Calculated properties

| Crystal | Symmetry | System | Method | Remark | Result | measured |
|---|---|---|---|---|---|---|
| L12 InPt3 | - | - | MACE-MPA-0 (machine-learned potential) | - | bulk modulus 189 GPa | - |
| Al2LaO6Y | R32, rhombohedral | -3% biaxial strain in (10-10), no Poisson relaxation | MACE-MPA-0 (machine-learned potential) | - | mean in-plane stress, positive in tension -15.87 GPa | - |
| Al2AsP | P3m1, trigonal | - | GGA-PBE | doubtful: it includes the strain energy of another functional's geometry | energy of formation -0.54 eV/atom | - |
| KAlGeO4 | P31c | on the lattice of KAlSiO4 | r²SCAN | - | mean distance to the nearest neighbour 1.881 Å; mean distance from the Ge site to its 4 nearest neighbours 1.731 Å | - |
| BC8 silicon | - | - | SCC-DFTB (tight binding) | - | energy relative to the lonsdaleite structure 192.7 meV/atom | - |
| AlGaLa2O6 | C2/m, monoclinic | - | DFT-LDA | - | volume 11.0 Å³/atom | - |
| BN | P-6m2 | - | rev-vdW-DF2 | - | lattice constant a 2.511 Å; lattice constant c 6.478 Å; density 2.331 g/cm³; mean distance to the nearest neighbour 1.449 Å; shortest distance from B to another atom 1.449 Å | a = 2.504, c = 6.674 Å (α-BN, graphite type); BN (cubic (β), F-43m): density 3480 kg/m³ |
| hafnium oxide | P42/nmc, tetragonal | +4.5% shear deformation between [001] and [100] | GGA-PBEsol | - | theoretical band gap 4.63 eV | unstrained HfO2 (monoclinic, P21/c): band gap 5.54 eV (single crystal, optical measurement quoted from earlier work) |
| HgN2Si | I-42d, tetragonal | at 2.5 GPa | GGA-PBE | - | volume 12.3 Å³/atom | - |
| InAl2As2Sb | P3m1 | - | DFT-LDA | - | volume 25.8 Å³/atom | - |
| NiP4Si3 | I-42m, tetragonal | +4.5% strain along [110], no Poisson relaxation | revPBE | doubtful: the gap is so narrow that the bands may be crossed or inverted | theoretical band gap 0.09 eV | - |
| copper(II) selenide | Fm-3m, cubic | - | TPSS | doubtful: it includes the strain energy of another functional's geometry | energy of formation -0.03 eV/atom | CuSe (P63/mmc): formation enthalpy -39.5 kJ/mol (298 K) |
| NiPS3 | C2/m | +4.5% shear strain between [100] and [010] | PBE+D3(BJ) | - | hole mass (harmonic mean over directions) 0.780 m_e; largest spin moment on one atom 1.077 μB; energy relative to the unstrained cell 6.145 meV/atom; shear stress 2.467 GPa | unstrained NiPS3 (C2/m): ordered moment 1.05 μB (for Ni, by neutron diffraction) |
| GeSi5TiW2 | I4mm, tetragonal | - | r²SCAN+rVV10 | - | density of states within about 0.2 eV of the Fermi level 0.218 states/eV per atom | - |
| HfNb3Si4 | Pm | +1.2% uniaxial strain along [100] | GGA-PBE | - | longest distance from Hf to its first shell of neighbours 2.856 Å; mean transverse strain -0.346 % | - |
| lead fluoride | P212121, orthorhombic | - | GGA-PBEsol | - | density 7.663 g/cm³; mean distance to the nearest neighbour 2.311 Å; lattice constant a 5.116 Å; lattice constant b 5.170 Å; lattice constant c 8.036 Å; mean distance from the Pb site to its 4 nearest neighbours 2.356 Å | PbF2 (phase not stated): density 8.24 g/cm³ (298 K) |